Calculated properties

Compound & Symmetry & Method & Bulk modulus [GPa] & lab value \\
\hline
Ti$_{13}$O$_{22}$ & No. 2 & DFT (r2SCAN) & 201 & - \\
Sr3Rh2Sn2 & Pbcm & DFT (r2SCAN) & 55 & - \\
BiSbTeSe$_{2}$ & No. 160 & r2SCAN+rVV10 & 34 & BiSbTeSe2 (alloy, R-3m): bulk modulus 46.5 GPa (high-pressure X-ray diffraction) \\
Tl$_{2}$CO$_{3}$ & No. 12 & r2SCAN+rVV10 & 25 & - \\
Hf2TiC2 & C2/m & DFT (r2SCAN) & 176 & - \\
Ti$_{3}$InC$_{2}$ MAX phase & - & DFT (r2SCAN) & 161 & - \\
Dy$_{2}$Ir$_{2}$Sn & No. 127 & DFT (r2SCAN) & 118 & - \\
LiIrZn$_{2}$ & No. 225 & DFT (r2SCAN) & 132 & - \\
tetragonal PrVO$_{4}$ & No. 141 & DFT (r2SCAN) & 124 & - \\
Li$_{2}$SrI$_{4}$ & No. 65 & r2SCAN+rVV10 & 18 & - \\
Li$_{3}$Ga$_{14}$ & No. 160 & r2SCAN+rVV10 & 55 & - \\
AgSi$_{26}$C$_{27}$ & No. 216 & DFT (r2SCAN) & 222 & - \\